Simulation summary

r²SCAN predicts that Sr3SnS4 (Pmm2) has a r2SCAN gap without SOC of 0.91 eV.

r²SCAN gives KNaAuP (P21/m) a r2SCAN gap without SOC of 0.85 eV.

r²SCAN predicts that ScH2Cl3 (P63/mmc) has a r2SCAN gap without SOC of 2.91 eV.

r²SCAN predicts that Cs2CdH4 (Pnma) has a r2SCAN gap without SOC of 4.23 eV.

r²SCAN gives NbSbO4 (Cm) a r2SCAN gap without SOC of 2.74 eV. Experimentally, NbSbO4 (Pna21) has a band gap of 3.12 eV (powder).

r²SCAN predicts that pyrargyrite Ag3SbS3 has a r2SCAN gap without SOC of 0.95 eV. As measured, it has a band gap of 1.77 eV (single crystal, thermal gap from intrinsic conductivity, conductivity vs temperature).

r²SCAN gives La2ThS5 (Pnma) a r2SCAN gap without SOC of 1.80 eV.

r²SCAN predicts that Rb2(H3PO4)(SeO4) (Pc) has a r2SCAN gap without SOC of 5.13 eV.

r²SCAN gives Li2SrPbBr6 (R3) a r2SCAN gap without SOC of 3.85 eV.

r²SCAN predicts that LaCuS2 (Pnma) has a r2SCAN gap without SOC of 1.90 eV.

r²SCAN gives Li2ZrGeS4 (P2/m) a r2SCAN gap without SOC of 0.11 eV.

r²SCAN predicts that HgCd4Se5 (P3m1) has a r2SCAN gap without SOC of 0.50 eV.

r²SCAN predicts that TiP2O6F2 (P-3) has a r2SCAN gap without SOC of 3.65 eV.

r²SCAN gives RaSn3Br8 (R-3m) a r2SCAN gap without SOC of 2.19 eV.

r²SCAN gives BaAg2SeS (I4cm) a r2SCAN gap without SOC of 1.09 eV.

r²SCAN predicts that Li3PaBr2Cl6 (C2/m) has a r2SCAN gap without SOC of 1.39 eV.

r²SCAN predicts that C12H16OSe2 (P-1) has a r2SCAN gap without SOC of 3.05 eV.

r²SCAN predicts that MgGaON (Pca21) has a r2SCAN gap without SOC of 2.64 eV.

r²SCAN predicts that double perovskite NaLaMgTeO6 has a r2SCAN gap without SOC of 3.65 eV.

r²SCAN gives Hg2SiS4 (I-42m) a r2SCAN gap without SOC of 1.59 eV.

r²SCAN predicts that RhO(OH) (Pmn21) has a r2SCAN gap without SOC of 1.36 eV.

r²SCAN gives K2PbHgBr6 (R3) a r2SCAN gap without SOC of 1.70 eV.

r²SCAN predicts that C22H14Br2F4N6O2Zn (C2) has a r2SCAN gap without SOC of 2.51 eV.

r²SCAN gives TaSbO4 (Pnna) a r2SCAN gap without SOC of 3.43 eV. When TaSbO4 (Pna21) is measured, the band gap is 3.7 eV (powder, diffuse reflectance).

r²SCAN gives RbSrTaO4 (P21/m) a r2SCAN gap without SOC of 4.64 eV.

r²SCAN gives BaCaHgP2 (Cmc21) a r2SCAN gap without SOC of 0.85 eV.

r²SCAN predicts that KCoZnH6 (P312) has a r2SCAN gap without SOC of 2.05 eV.

r²SCAN predicts that Fr2Zn2S3 (C2/m) has a r2SCAN gap without SOC of 2.25 eV.

r²SCAN gives K2MgGeSe4 (I-42m) a r2SCAN gap without SOC of 2.35 eV.

r²SCAN predicts that RbMg2Cd2Sb3 (Pmmm) has a r2SCAN gap without SOC of 0.62 eV.

r²SCAN predicts that C7H10I2N2OSe (P-1) has a r2SCAN gap without SOC of 2.31 eV.

r²SCAN gives C12H8Cl5NO (P-1) a r2SCAN gap without SOC of 3.32 eV.